Computed values

Within PET-OMat-S (machine-learned potential), the (110) facet of cubic SnNiCuAg [F4̄3m] (8.7 Å slab) is found to have a surface energy of 0.8 J/m2.

trigonal In₆AsP₂Sb₃ [P31m] was studied in RPBE+D3, where its volume equals 32 Å³/atom.

Within r²SCAN+rVV10, the (010) facet of monoclinic Ti₂SiGe [C2/m] (9.1 Å slab) is found to have a density of states within about 0.2 eV of the Fermi level of 0.821 states/eV per atom.

monoclinic MoWTe₄ [Cm] was studied in GLLB-SC (remark: doubtful), where its mean electron mass equals 0.45 m_e.

Measurements on GaTi2 (P63/mmc) find a volume of 16.15 Å³/atom (diffraction). Within GGA-PBEsol, hexagonal GaTi₂ [P6₃/mmc] is found to have a volume of 16 Å³/atom.

The (001) facet of orthorhombic MoW [Imma] (13.3 Å slab) was studied in GGA-PBEsol, where its surface energy equals 3.3 J/m2.

Within LDA (VWN), rhombohedral CdSnTe₂ [R3̄m] is found to have a density of states within about 0.2 eV of the Fermi level of 0.284 states/eV per atom and a mean Fermi velocity of 6.917 10⁵ m/s.

A 2D form of monoclinic ZrNbS₂Te₂ [P2/m] (number of layers: 1) was studied in optB88-vdW, where its work function equals 4.9 eV.